Calculated properties

According to EAM (force field), the (010) facet of orthorhombic WMo$_2$ (space group Cmmm) (6.7 Å thick film) has a surface energy of 2.5 J/m^2. According to DFT-PBEsol, the (100) facet of tetragonal LaPd$_2$Sb$_2$ (space group P4/nmm) (4.6 Å thick film) has a work function φ of 4.3 eV. At the DFT-PBEsol level, the (110) facet of B3 BeS (20.7 Å thick film) (remark: doubtful: it includes the strain energy of another functional's geometry) shows a surface energy of 0.8 J/m^2. According to DFT-HSE06, neutral H$_{\mathrm{i}}$ in trigonal GeSi$_{11}$ (space group P3m1) (simulation box of 48 atoms) (remark: doubtful: a missing or small moment may come from starting with too little spin, or none) has a calculated max. energy gap near E$_F$ of 0.521 eV, a calculated electronic gap between occupied and empty levels of 0.000 eV, a total magnetic moment per cell of 0.000 μ_B and a largest local spin magnetic moment μ$_{spin}$ of 0.000 μ_B. At the DFT-r2SCAN level, the (010) facet of orthorhombic Fe$_5$Co (space group Cmmm) (4.0 Å thick film) shows a work function φ of 4.9 eV. According to DFT-PBEsol, Pd substituting for Cu in Co2Cu (space group P2/m) (8.33% Pd) has a lattice constant a of 4.339 Å, a b lattice parameter of 2.464 Å, a unit-cell edge length c of 6.084 Å, a mean distance between the dopant and its 12 nearest neighbours of 2.526 Å and a volumetric strain based on volume per atom of 1.111 %. At the SevenNet-0 (machine-learned potential) level, a neutral C vacancy in Si2CGe (space group P-4m2) (32-atom cell, from the pure elements) (remark: doubtful: it relaxed to a cell whose proportions differ from the given one's by over 8%) shows a defect formation energy of 0.4 eV. In experiments on SrZrO3 (Pnma), the bulk modulus is 157 GPa (powder, quoted from McKnight et al. and Knight and Bull). At the LDA+U level, cubic perovskite SrZrO$_3$ shows a bulk modulus B$_0$ of 176 GPa.